Formula	Space group	System	observed	Functional	Remark	Result
CdInAlO4	R3m	-	-	SevenNet-0 (machine-learned potential)	-	B_0 146 GPa
rock-salt PbSe	Fm-3m	-	zone-centre TO phonon = 44 cm⁻¹ (NaCl type, 77 K)	r2SCAN	without LO-TO splitting	highest Γ-point phonon frequency 29 cm^-1
Cd1 Co1 F4	Cmmm	-	-	vdW-DF-cx	-	lowest ω_opt(Γ) (< 0 if imaginary) -67.10 cm^-1
H4NiO2BrCl	Cm	-	-	PBE	-	⟨d_NN⟩ (Ni site, 2-fold coordination) 2.061 angstrom
MoTe2 (molybdenum ditelluride)	-	isolated sheet	-	PBE	-	ionisation energy 4.83 eV
Hg2NI	R3m	at 2 GPa	-	PBEsol	-	mean atomic volume 23.9 Å^3/atom
Cu2 Ni1 Sn1	Pmmn	-	Cu2 Ni1 Sn1 (alloy, Fm-3m): formation enthalpy = -56.39 kJ/mol, or -0.1461 eV/atom (298 K, tin solution drop calorimetry)	TPSS	doubtful: it includes the strain energy of another functional's geometry	ΔE_f -0.10 eV atom⁻¹
Ge1 Se2 Sn1	-	isolated sheet, +1.6% in-plane uniaxial strain perpendicular to the shortest lattice vector	-	PBEsol	doubtful: the k-points may have missed a band edge, or a crossing of bands	ionisation energy 4.22 eV
Hf1 Nb1 O8 Si2	P2	-1.2% [100] uniaxial strain	-	PET-OMAD-S (machine-learned potential)	-	mean atomic volume 10.7 Å^3/atom
O6 Sn1 Sr2 Ti1	Fm-3m	ε_biax = -0.5% in the (110) plane	-	rigid-ion Morse (force field)	-	strain energy E_s 0.655 meV/atom; half-trace of the in-plane stress tensor (compression negative) -1.662 GPa
Al3GaSb2As2	Fmm2	+0.8% biaxial strain in the (001) plane	-	LAK	-	directionally averaged hole effective mass (harmonic mean) 0.194 m₀
Hf2PtNiGe2	P-4m2	-	-	PET-MAD-S 1.6 (machine-learned potential)	-	lowest ω_opt(Γ) (< 0 if imaginary) 97.78 cm^-1
Al1 Ga1 In2 O6	R3	-1.2% [1-100] uniaxial strain	-	MACE-MPA-0 (machine-learned potential)	-	strain energy E_s 1.190 meV/atom; uniaxial tensile stress (negative in compression) -2.903 GPa
Mo5 N8 W3	P-6m2	ε_biax = -0.75% in the (0001) plane	-	PBEsol	-	DOS within ~0.4 eV of E_F 0.383 states/eV per atom; strain energy E_s 2.908 meV/atom; half-trace of the in-plane stress tensor (compression negative) -5.999 GPa
BiSbS3	-	sheet, +1.5% uniaxial strain in its plane, at right angles to a shortest lattice vector	-	r2SCAN	doubtful	conduction band minimum below the vacuum level 5.24 eV
Na2O (disodium oxide)	Pn-3m	-	Na2O (Fm-3m): formation enthalpy = -415.9 kJ/mol (298 K)	WC	-	ΔE_f -1.07 eV atom⁻¹
C2 Si1 Ta3	P63/mmc	ε_biax = -0.5% in the (0001) plane	-	PBEsol	-	mean atomic volume 12.6 Å^3/atom
Hg1 Pb1 S1 Te1	Pmm2	-	-	r2SCAN	-	DOS within ~0.2 eV of E_F 0.045 states/eV per atom
cubic boron arsenide	F-43m	-	shear modulus = 128 GPa (zinc blende, single crystal, from measured elastic constants), Young's modulus = 388 GPa (cubic, single crystal), C11 = 285 GPa (zinc blende, single crystal, surface acoustic waves and picosecond ultrasonics), C12 = 76 GPa (single crystal, 295 K, picosecond interferometry), C44 = 173 GPa (single crystal, 295 K, picosecond interferometry)	LDA	-	VRH shear modulus G 133.9 GPa; VRH Young's modulus 308.8 GPa; elastic constant C11 290.5 GPa; elastic constant C12 77.38 GPa; elastic constant C44 155.9 GPa
lonsdaleite (C)	P63/mmc	-3% biaxial strain in the (10-10) plane	unstrained C (P63/mmc): volume = 5.56 Å³/atom (diffraction)	AIREBO (force field)	-	mean atomic volume 5.3 Å^3/atom
Mo1 Se4 W1	P-3m1	-	Mo0.5W0.5Se2 (monolayer, P63/mmc): optical gap = 1.57 eV (monolayer, 300 K, photoluminescence)	LDA	-	calculated bandgap energy 0.78 eV
Mg2 S3 Se2 Zn3	R3m	-	-	PET-MAD-S 1.6 (machine-learned potential)	without LO-TO splitting	highest Γ-point phonon frequency 393 cm^-1
Hf1 O8 Ti1 Zr2	I-42m	ε_biax = +2% in the (100) plane	-	PET-OMAD-S+D3(BJ) (machine-learned potential)	-	strain energy E_s 9.779 meV/atom; half-trace of the in-plane stress tensor (compression negative) 6.938 GPa
Hf1 N3 Ti2	P-3m1	-	-	PET-MAD-S 1.6 (machine-learned potential)	-	ΔE_f -1.96 eV atom⁻¹
Mg1 O8 Ta2 Zr1	P2	-	-	PBE	-	calculated minimum vertical band gap 3.911 eV
LaLuAl2O6	Pmma	Pmma order with 33% unlike pairs	-	TPSS	doubtful: it includes the strain energy of another functional's geometry	ΔE_f -3.41 eV atom⁻¹
Cu4 Ga1 In3 O8	P2/m	-	-	PBEsol	-	effective mass of electrons 0.47 m₀
Se1 Sn2 Te1	R-3m	-	-	PBEsol	-	B_0 51 GPa
BiNiO3 (bismuth nickelate)	R3c	ε_biax = +0.8% in the (0001) plane	-	revPBE	-	mean atomic volume 12.0 Å^3/atom
rock salt yttrium mononitride	Fm-3m	-3% [110] uniaxial strain	unstrained YN (Fm-3m): smallest direct gap = 1.45 eV (powder, optical absorption edge)	r2SCAN	-	calculated minimum vertical band gap 0.762 eV
TaSe2 (tantalum diselenide)	P63/mmc	at 4 GPa	TaSe2 (P63/mmc) at ambient pressure: volume = 21.58 Å³/atom (diffraction)	PBE+D3(BJ)	-	mean atomic volume 20.1 Å^3/atom
cubic sodium thioantimonate	-	-	-	HSE06	-	calculated minimum vertical band gap 3.166 eV